DFT results

OFR2 gives Ti4Nb4Rh (space group I4/mmm, no. 139) a density of states within about 0.4 eV of the Fermi energy of 1.350 states/eV per atom.
rSCAN predicts that WPd5Pt3 (space group Imm2) (remark: doubtful: it includes the strain energy of another functional's geometry) has a formation energy of -0.17 eV/atom.
DFT-r2SCAN gives a N-on-S substitution in Sc2S (space group P6_3mc, no. 186) (1/8 substitution) a substitution energy E_sub of 0.33 eV.
optB88-vdW predicts that Cs3K2RbS6 (space group Imm2, no. 44) (remark: doubtful: it includes the strain energy of another functional's geometry) has a mixing energy relative to CsRbS2 and CsKS2 in the Imm2 structure of -0.335 meV atom⁻¹.
DFT-HSE06 gives a neutral N vacancy defect (site 1 of 4) in GaAl2N3 (space group C2/m, no. 12) (48-atom simulation cell) a computed largest gap near EF of 2.478 eV, a computed occupied-unoccupied gap of 0.540 eV, a total spin moment per cell of 1 μ_B and a maximum local spin moment of 0.122 μ_B. In experiments on GaAl2N3 (alloy, P63mc), the band gap is 4.87 eV (film, optical transmittance and reflectance).
DFT-HSE06 predicts that a MgLaZn2In(100) slab (space group I-4m2, no. 119) (8.8-Å-thick slab) (remark: doubtful: it includes the strain energy of another functional's geometry) has an E_surf of 1.05 J/m^2.
PET-OMat-S (machine-learned potential) gives BaMg2FeH8 (space group P-3m1) a formation energy of -0.40 eV/atom.
DFT-HSE06 gives MgCd2STe2 (space group P3m1, no. 156) a volume of 31.3 Å^3/atom.